Computed values

Formula & Symmetry & System & experimental value & Method & Remark & Result \\
\hline
GaAlN2 & #156 & - & - & r²SCAN & - & hole effective mass mh* harmonically averaged over directions 0.683 mₑ \\
NaAgCl2 & #123 & - & - & PBE+D3(BJ) & - & enthalpy of mixing ΔH_mix from the Fm-3m end members AgCl and NaCl 0.698 meV per atom \\
β-HgS & F-43m & - & HgS (F-43m): highest zone-centre phonon 177 cm⁻¹ (film, optical spectra) & LDA & without LO-TO splitting & highest Γ-point phonon frequency 184 cm^-1 \\
alpha-aluminum hydride & - & - & AlH3 (Pnnm): volume 9.52 Å³/atom (293 K, diffraction) & PBEsol & - & V/N 8.0 Å3/atom \\
LiGaSb & #194 & - & - & r²SCAN & - & V/N 20.7 Å3/atom \\
IrCuAl2 & #187 & - & - & PBEsol & - & V/N 13.8 Å3/atom \\
zincblende beryllium selenide & #216 & - & - & r²SCAN & - & V/N 17.2 Å3/atom \\
WTiC2 & #115 & fixed WSiC2 cell & - & r²SCAN & - & mean density of states in a window of roughly ±0.2 eV centred on EF 0.374 states/eV per atom; mean Fermi velocity ⟨vF⟩ 5.593 10⁵ m/s; direction-averaged Drude plasma frequency 5.319 eV; ħω_p,ab 5.875 eV; ωp ∥ c 3.980 eV; product of resistivity and electron mean free path, averaged over directions 10.41 10⁻¹⁶ Ω m² \\
rocksalt strontium sulfide & - & -0.5% uniaxial strain parallel to [001] & unstrained SrS (Fm-3m): volume 27.26 Å³/atom (diffraction) & MACE-MPA-0 (machine-learned potential) & - & V/N 27.7 Å3/atom \\
damiaoite (PtIn2) & - & - & - & r²SCAN & - & bulk resistivity at room temperature 5.7 μΩ cm \\
BaMg2Sb2 & P-3m1 & at 3 GPa & - & LAK & - & hole effective mass mh* harmonically averaged over directions 0.280 mₑ \\
SiGe3O8 & Immm & - & - & PBEsol & - & density 5.736 g/cm^3; ⟨dNN⟩ 1.831 Å; cell length a 5.674 Å; b-axis length 6.167 Å; c-axis length 6.188 Å; mean nearest-neighbour (NN) distance of germanium for a coordination number of 6 1.888 Å \\
zincblende zinc sulfide & #216 & -1.5% uniaxial strain parallel to [111] & - & PBE+D3 & - & strain energy Es 1.557 meV per atom; uniaxial stress σ (positive in tension) -1.617 GPa \\
KTaSe3 & Pm-3m & - & - & r²SCAN & - & density 5.774 g/cm^3; ⟨dNN⟩ 2.753 Å; cell length a 5.084 Å; average Se-site bond length (2 nearest neighbors) 2.542 Å \\
ScAlGaN3 & #156 & - & - & PET-OMat-S+D3(BJ) (machine-learned potential) & - & Voigt–Reuss–Hill shear modulus 139.4 GPa; Young's modulus E in the Hill approximation 348.0 GPa; elastic tensor component C11 457.0 GPa; elastic tensor component C12 138.6 GPa; elastic tensor component C13 98.54 GPa; elastic tensor component C33 487.5 GPa \\
Na3LiTe2 & Pn-3m & - & - & PBEsol & - & density 3.077 g/cm^3; ⟨dNN⟩ 3.073 Å; cell length a 7.097 Å; mean nearest-neighbour (NN) distance of lithium for a coordination number of 4 3.073 Å; mean nearest-neighbour (NN) distance of sodium for a coordination number of 4 3.073 Å \\
CuAu-ordered Ga2PAs & - & biaxially strained by -3% in the (001) plane & GaP0.5As0.5 (alloy, F-43m): electron mobility 250 cm²/(V s) (single crystal, film, 1.5e+17 carriers per cm³, 300 K, epitaxial, n-type, Se, Te or Sn doped) & PBEsol on HSE06 bands + SOC & - & directionally averaged electron mobility at 300 K 415.4 cm2/V·s; mean μe in the strained plane at 300 K 314.0 cm2/V·s; μe at 300 K (⊥ strained plane) 618.1 cm2/V·s; one-third of the trace of the hole mobility tensor at 300 K 616.8 cm2/V·s; average μh in the strain plane at 300 K 664.9 cm2/V·s; out-of-plane hole mobility at 300 K (normal to the strain plane) 520.8 cm2/V·s \\
RbO3Cl & #160 & - & volume 17.51 Å³/atom (diffraction) & optB88-vdW & - & V/N 17.1 Å3/atom \\
LiI & P63mc & - & LiI (P63mc): optical gap 6.12 eV (film, exciton spectrum) & GLLB-SC & - & calculated band-gap energy 7.35 eV \\
La3CdHg2 & #164 & - & - & PBEsol & - & ΔEf -0.47 eV per atom \\
NaMgGe & #129 & - & - & WC & - & calculated band-gap energy 0.00 eV \\
WRuGe2 & #225 & - & - & PBEsol & - & lowest zone-center optical phonon frequency (negative if imaginary) 62.99 cm^-1 \\
GaBPSb & #156 & at 1.5 GPa & - & PBEsol & - & lowest zone-center optical phonon frequency (negative if imaginary) 72.47 cm^-1; direction-averaged lattice contribution to the thermal conductivity at 300 K 70.59 W/(m·K); in-plane (⊥ c) lattice thermal conductivity at 300 K 77.26 W/(m·K); lattice thermal conductivity κL along c at 300 K 57.27 W/(m·K); average lattice thermal conductivity of the isotopically pure crystal at 300 K 74.35 W/(m·K) \\
NaHF2 & R-3m & at 4 GPa & NaHF2 (R-3m) at ambient pressure: volume 11.98 Å³/atom (diffraction) & PBEsol & - & V/N 10.8 Å3/atom \\